Pd (Fm-3m), at 3 GPa by GGA-PBEsol → density of states within about 0.2 eV of the Fermi energy 2.106 states/eV per atom, ⟨vF⟩ 3.026 10⁵ m/s
tetragonal ordered In0.5Ga0.5Bi (P-4m2, tetragonal) by MACE-MPA-0 (machine-learned potential) → E_form 0.02 eV per atom
cubic cesium manganese fluoride by r²SCAN (remark: not the ground state) → νH 0.293, speed of sound (longitudinal, polycrystalline) 4.826 km/s, polycrystalline shear wave velocity 2.612 km/s, Debye temperature ΘD from the average sound velocity 343.3 K
LaTaO4 (Cmc21) by GGA-PBE → cell volume per atom 13.9 Å³ per atom [experiment: volume 13.61 Å³/atom (diffraction)]
monoclinic HfSnGe3SiN8 (Pm, monoclinic) by GGA-PBE → calculated direct band gap 1.415 eV
CoBrCl, sheet, +1% biaxial strain in its plane by PW91 → max. atomic spin moment ms 2.475 μ_B, energy relative to the unstrained structure 0.783 meV atom⁻¹, mean in-plane stress (σxx + σyy)/2 (negative in compression) 0.470 N/m
orthorhombic ordered W0.25Mo0.75 (Pmma, orthorhombic) by GGA-PBE → density of states within about 0.2 eV of the Fermi energy 0.581 states/eV per atom
α-Ga2O3 (R-3c), -2% uniaxial strain along [0001] by r²SCAN → calculated direct band gap 3.611 eV [experiment: unstrained Ga2O3 (corundum, R-3c): smallest direct gap 5.32 eV]
elpasolite Rb2KFeF6, in the unit cell of Rb2KScF6 by r²SCAN (remark: doubtful) → direction-averaged hole mass mh (harmonic mean) 3.574 mₑ
paratellurite (tellurium dioxide) by GGA-PBE (remark: doubtful) → average nearest-neighbor distance 1.912 Å
tetragonal Hf4Zr3C3N4 (I4mm, tetragonal), +2% uniaxial deformation along [100] by GGA-PBE → density of states within about 0.4 eV of the Fermi energy 0.243 states/eV per atom, energy relative to the unstrained structure 6.004 meV atom⁻¹, longitudinal stress in uniaxial tension (+) or compression (−) 8.010 GPa
SnPtS2Se2, sheet by rev-vdW-DF2 → direction-averaged hole mass mh (harmonic mean) 0.422 mₑ
cubic ordered RbBr0.75Cl0.25 (Im-3m, cubic) by MACE-MPA-0 (machine-learned potential) → speed of sound (longitudinal, polycrystalline) 2.852 km/s, polycrystalline shear wave velocity 1.630 km/s, Debye temperature ΘD from the average sound velocity 163.8 K
tetragonal ordered Ba0.5Sr0.5TiO3 (P4mm, tetragonal) by GGA-PBE (remark: without LO-TO splitting) → highest optical phonon frequency at Γ 769 1/cm
rutile iridium oxide, +2% uniaxial deformation along [001] by r²SCAN → density of states within about 0.2 eV of the Fermi energy 0.475 states/eV per atom, energy relative to the unstrained structure 7.030 meV atom⁻¹, longitudinal stress in uniaxial tension (+) or compression (−) 10.73 GPa
rhombohedral Zn2InMn3O8 (R-3m, rhombohedral) by PBE+U → length of lattice vector a 6.105 Å, c-axis length 15.23 Å
cubic LiPdSn2 (Fm-3m, cubic) by LDA → frequency of the lowest Γ-point optical mode (negative values denote imaginary frequencies) 79.73 1/cm
CsCl-type CaHg (Pm-3m, cubic) by GGA-PBE → cell volume per atom 27.5 Å³ per atom
zinc-blende HgSe (F-43m), +1.5% biaxial strain in the (001) plane by GGA-PBEsol → D_calc 7.998 g/cm3, average nearest-neighbor distance 2.662 Å, minimum distance from Hg to its nearest neighbors 2.662 Å, longest Hg bond length in the first coordination shell 2.662 Å, strain component in the direction normal to (001) -2.326 % [experiment: unstrained HgSe (cubic, F-43m): density 8.26 g/cm³]
tetragonal Sn2CoZnS4 (P4/mmm, tetragonal) by GGA-PBEsol → D_calc 4.376 g/cm3, average nearest-neighbor distance 2.341 Å, length of lattice vector a 4.422 Å, c-axis length 9.510 Å, avg. NN distance at the Sn site (8 neighbors) 3.046 Å
nickel oxide (NiO), two-dimensional crystal, ΔL/L0 = +2.4% along the in-plane direction orthogonal to a shortest lattice vector, other dimensions clamped by PET-OMat-S (machine-learned potential) → energy relative to the unstrained structure 4.395 meV atom⁻¹, uniaxial stress (tension positive) 1.645 N/m
rhombohedral InAlO3 (R3c, rhombohedral), in the unit cell of ScAlO3 by GGA-PBE → calculated bandgap 2.49 eV
diamond-cubic Ge (Fd-3m) by LDA → density of states within about 0.2 eV of the Fermi energy 0.016 states/eV per atom
rhombohedral sodium thioantimonite (Na3SbS3) (R3c, rhombohedral) by GGA-PBEsol → E_form -0.88 eV per atom
ReTe2 (Pa-3), +1.6% biaxial strain in the (110) plane by GGA-PBE → density of states within about 0.4 eV of the Fermi energy 0.924 states/eV per atom, near-EF spin polarization -36.94 %, max. atomic spin moment ms 0.584 μ_B, energy relative to the unstrained structure 7.632 meV atom⁻¹, mean in-plane stress (negative in compression) 3.190 GPa
tetragonal AuZn2 (I4/mmm, tetragonal), +0.75% uniaxial deformation along [110] by vdW-DF-cx (remark: without LO-TO splitting) → highest optical phonon frequency at Γ 221 1/cm
L12 AuCu3, under an applied pressure of 4 GPa by GGA-PBEsol → density of states within about 0.2 eV of the Fermi energy 0.248 states/eV per atom, free-carrier plasma energy averaged over all directions 7.256 eV, product of resistivity and electron mean free path, averaged over directions 9.544 10⁻¹⁶ Ω m²
Hg5Se2Te3 (I-4m2), on the lattice of Cd5Se2Te3 by GGA-PBEsol (remark: without LO-TO splitting) → highest optical phonon frequency at Γ 159 1/cm
hexagonal AlBN2 (P-6m2, hexagonal), under an applied pressure of 3 GPa by PET-MAD-S 1.6+D3(BJ) (machine-learned potential) (remark: without LO-TO splitting) → highest optical phonon frequency at Γ 1270 1/cm
rock-salt YN (Fm-3m), -4.5% uniaxial strain along [110] by GGA-PBE → energy relative to the unstrained structure 30.26 meV atom⁻¹, longitudinal stress in uniaxial tension (+) or compression (−) -14.66 GPa
rhombohedral MnNiC2O6 (R-3, rhombohedral) by PET-OMat-S (machine-learned potential) (remark: without LO-TO splitting) → highest optical phonon frequency at Γ 1392 1/cm
trigonal CaCdPd5Zn5 (P3m1, trigonal) by GGA-PBEsol → density of states within about 0.4 eV of the Fermi energy 0.432 states/eV per atom